Simulation summary

PET-OMAD-S (machine-learned potential) predicts that ordered In$_{0.25}$Ga$_{0.75}$P in P$\bar{4}$m2 (remark: without LO-TO splitting) has a top zone-centre optical mode of 359 1/cm.
MEAM (force field) gives rock-salt titanium monocarbide (at 3 GPa) (remark: without LO-TO splitting) a top zone-centre optical mode of 692 1/cm.
GGA-PBEsol predicts that cubic Laves phase Ir$_2$La (remark: without LO-TO splitting) has a top zone-centre optical mode of 202 1/cm.
GGA-PBEsol gives Au$_2$SrSi$_2$ in I4/mmm (remark: without LO-TO splitting) a top zone-centre optical mode of 387 1/cm.
GGA-PBEsol gives antifluorite lithium selenide (remark: without LO-TO splitting) a top zone-centre optical mode of 352 1/cm.
PET-OMAD-S (machine-learned potential) predicts that rhombohedral Al4C3 in R-3m (at 15 GPa) (remark: without LO-TO splitting) has a top zone-centre optical mode of 927 1/cm. As measured, Al4C3 (R-3m) at ambient pressure has a highest zone-centre phonon of 864.4 cm⁻¹ (powder, Raman).
PBE+rVV10L predicts that B1 lanthanum phosphide (remark: without LO-TO splitting) has a top zone-centre optical mode of 161 1/cm.
GGA-PBEsol gives rock-salt ZnO in Fm-3m (remark: without LO-TO splitting) a top zone-centre optical mode of 237 1/cm. Measurements on ZnO (P63mc) find a highest zone-centre phonon of 552 cm⁻¹ (the silent B1 mode, at 10 K, by inelastic neutron scattering, on a single crystal).
PET-MAD-S 1.6 (machine-learned potential) predicts that dyscrasite (Ag$_3$Sb) in Pmm2 (remark: without LO-TO splitting) has a top zone-centre optical mode of 140 1/cm.
GGA-PBEsol gives CSi$_3$ in R3m (remark: without LO-TO splitting) a top zone-centre optical mode of 706 1/cm.
GGA-PBEsol gives half-Heusler PdScSb (remark: without LO-TO splitting) a top zone-centre optical mode of 219 1/cm.
GGA-PBEsol predicts that HgTe in F-43m (at 6 GPa) (remark: without LO-TO splitting) has a top zone-centre optical mode of 139 1/cm. In experiments on HgTe (zinc blende, F-43m), the highest zone-centre phonon is 116 cm⁻¹ (film, 1.5 K, resonant Raman scattering).
PET-OMAD-S (machine-learned potential) gives Bi$_2$Mg$_2$Ca in P$\bar{3}$m1 (at 1 GPa) (remark: without LO-TO splitting) a top zone-centre optical mode of 237 1/cm.
PET-OMat-S (machine-learned potential) gives CdBi2O6 in P-31m (remark: without LO-TO splitting) a top zone-centre optical mode of 534 1/cm.
GGA-PBEsol predicts that InPdLi$_2$ in F$\bar{4}$3m (remark: without LO-TO splitting) has a top zone-centre optical mode of 384 1/cm.
GGA-PBEsol predicts that lithium nitrate in R$\bar{3}$c (remark: without LO-TO splitting) has a top zone-centre optical mode of 1410 1/cm. When it is measured, the highest zone-centre phonon is 1385 cm⁻¹ (single crystal, polarized Raman spectroscopy).